First-principles data

With HSE06, we obtain for indium monotelluride (InTe) (P-6m2, No. 187) a theoretical smallest valence-to-conduction band separation at the same k-point of 1.02 eV, a theoretical energy gap including spin-orbit interaction of 0.91 eV and a theoretical direct band gap with SOC of 0.91 eV. As measured, InTe (tetragonal TlSe-type, I4/mcm) has a band gap of 0.4 eV (77 K, scanning tunnelling spectroscopy).
Calculations on K3NaFeCl6 (potassium sodium iron chloride) (C2/c, No. 15) with HSE06 yield a theoretical smallest valence-to-conduction band separation at the same k-point of 3.92 eV.
With HSE06, we obtain for Cs3Cd2F7 (cesium cadmium fluoride) (I4/mmm, No. 139) a theoretical smallest valence-to-conduction band separation at the same k-point of 6.73 eV and a theoretical energy gap including spin-orbit interaction of 5.79 eV.
Calculations on K5CmO5 (C2/m, No. 12) with HSE06 yield a theoretical smallest valence-to-conduction band separation at the same k-point of 1.57 eV and a theoretical energy gap including spin-orbit interaction of 1.62 eV.
With HSE06, we obtain for Rb2IrF6 (rubidium iridium fluoride) (P-3m1, No. 164) a theoretical smallest valence-to-conduction band separation at the same k-point of 2.21 eV.
With HSE06, we obtain for C24H26N8 (P-1, No. 2) a theoretical smallest valence-to-conduction band separation at the same k-point of 3.77 eV and a theoretical energy gap including spin-orbit interaction of 3.73 eV.
Calculations on AgHgNpCl6 (silver mercury neptunium chloride) (P312, No. 149) with HSE06 yield a theoretical smallest valence-to-conduction band separation at the same k-point of 1.63 eV.
With HSE06, we obtain for CsPdScCl6 (cesium palladium scandium chloride) (P312, No. 149) a theoretical smallest valence-to-conduction band separation at the same k-point of 3.48 eV.
With HSE06, we obtain for Bi2CoMnO6 (bismuth cobalt manganese oxide) (C2/c, No. 15) a theoretical smallest valence-to-conduction band separation at the same k-point of 2.30 eV and a theoretical energy gap including spin-orbit interaction of 1.95 eV.
With HSE06, we obtain for C26H18I2N2Pd (P-1, No. 2) a theoretical smallest valence-to-conduction band separation at the same k-point of 2.67 eV, a theoretical energy gap including spin-orbit interaction of 2.41 eV and a theoretical direct band gap with SOC of 2.45 eV.
Calculations on Fr2EuBr4 (francium europium bromide) (I4/mmm, No. 139) with HSE06 yield a theoretical smallest valence-to-conduction band separation at the same k-point of 2.72 eV and a theoretical energy gap including spin-orbit interaction of 2.42 eV.
With HSE06, we obtain for Pb2Mn(BO3)2 (C2/m, No. 12) a theoretical smallest valence-to-conduction band separation at the same k-point of 3.05 eV and a theoretical energy gap including spin-orbit interaction of 2.71 eV.